DFT results

Calculations on the (110) face of cubic BP (14.4 Å film) with DFT (PBEsol) yield a calculated band gap E_g of 0.3 eV. In the lab, bulk BP (F-43m) shows a band gap of 2.0 eV (300 K).

With DFT (PBEsol), we obtain for the (0001) surface of GaInO3 [R-3] (4.7 Å film) a calculated band gap E_g of 1.4 eV. When bulk GaInO3 (β-Ga2O3 type, C2/m) is measured, the band gap is 3.3 eV (approximate).

Calculations on tetragonal CaZnBiF [No. 129] with HSE06@PBE yield a calculated band gap E_g of 0.6 eV.

With rev-vdW-DF2, we obtain for monoclinic WSeS [No. 12] a calculated band gap E_g of 1.0 eV. Experimentally, WSeS (P3m1) has an optical gap of 1.84 eV (film, 1 layer, photoluminescence band centre).

Calculations on B1 SrS with MS2 yield a calculated band gap E_g of 2.9 eV. Experimentally, it has a band gap of 4.3 eV (rock salt, indirect).

Calculations on a (010)-oriented slab of ZrSiN₂F₂ (about 7 Å thick (on the ordered crystal's own axes), with H for the outermost F) with HSE06@PBE yield a calculated band gap E_g of 4.0 eV.

With PBE0, we obtain for monoclinic Ge₄SnSiN₈ [No. 6] a calculated band gap E_g of 4.1 eV.

Calculations on the (010) face of orthorhombic Sb₂Te₃ [No. 71] (9.4 Å film) with DFT (PBEsol) yield a calculated band gap E_g of 0.0 eV. In experiments on bulk Sb2Te3 (rhombohedral tetradymite-type, R-3m), the band gap is 0.24 eV (300 K, tunnelling spectroscopy).